DFT results

## BaCu2Te2 (Pnma), (210) surface
r2SCAN results
surface energy: 0.41 J/m²

## TlPt₂Se₃ (P3̄m1)
HSE06 results
calculated least direct gap: 0.86 eV
calculated band gap with spin-orbit coupling: 0.46 eV

## Ta₄MoFe(001) surface (Cmmm)
r2SCAN results
surface energy: 2.85 J/m²

## LiMgGa2 (F-43m)
r2SCAN+rVV10 results
volume: 17.2 Å³ per atom

## RbGa₇ (R3̄m)
r2SCAN results
volume: 22.5 Å³ per atom
measured: volume = 22.46 Å³/atom (diffraction)

## BaZn(110) surface (Pm3̄m)
RPBE results
remark: relaxed again to a volume 8% larger than its try's
adsorption energy of N by RPBE: -0.21 eV

## Mg₂CdTe₃ (Cc), neutral Cd monovacancy (VCd)
r2SCAN+rVV10 results
change of the net moment by a vacancy: 0.00 μB

## Ti4Hg2N (Fd-3m), (331) surface
PBEsol results
surface energy: 1.55 J/m²

## Ba3Y4O9 (R32)
HSE06 results
calculated least direct gap: 4.79 eV
measured: Ba3Y4O9 (R3): band gap = 5.59 eV (powder, diffuse reflectance)

## Mn₄Ni₁₅Ga (P4/mmm), interstitial Zn atom (Znᵢ)
r2SCAN results
change of the cell's net moment with one Zn atom added: 0.70 μB

## HfNi₃Si₂(113̄) surface (C2/m)
RPBE results
adsorption energy of H by RPBE: -0.58 eV

## D022 titanium trialuminide(112) surface (I4/mmm), sites: 2
the study of adsorption in the RPA (on RPBE's orbitals and structures) results
energy of CO on one atom less that at its best other site, in the RPA: -0.80 eV

## Ra₃Er₂O₅Br₂ (I4/mmm)
r2SCAN results
volume: 21.8 Å³ per atom

## BaPt₂S₃ (P4₁2₁2)
r2SCAN results
volume: 24.0 Å³ per atom
measured: volume = 23.55 Å³/atom (diffraction)

## WPt (P4/mmm)
r2SCAN results
energy of formation: -0.16 eV per atom

## NiAs-type niobium monosulfide (P6₃/mmc), face: (0 0 1)
r2SCAN+rVV10 results
surface energy of the lowest termination of (001): 0.82 J/m²
work function of the lowest termination of (001): 5.51 eV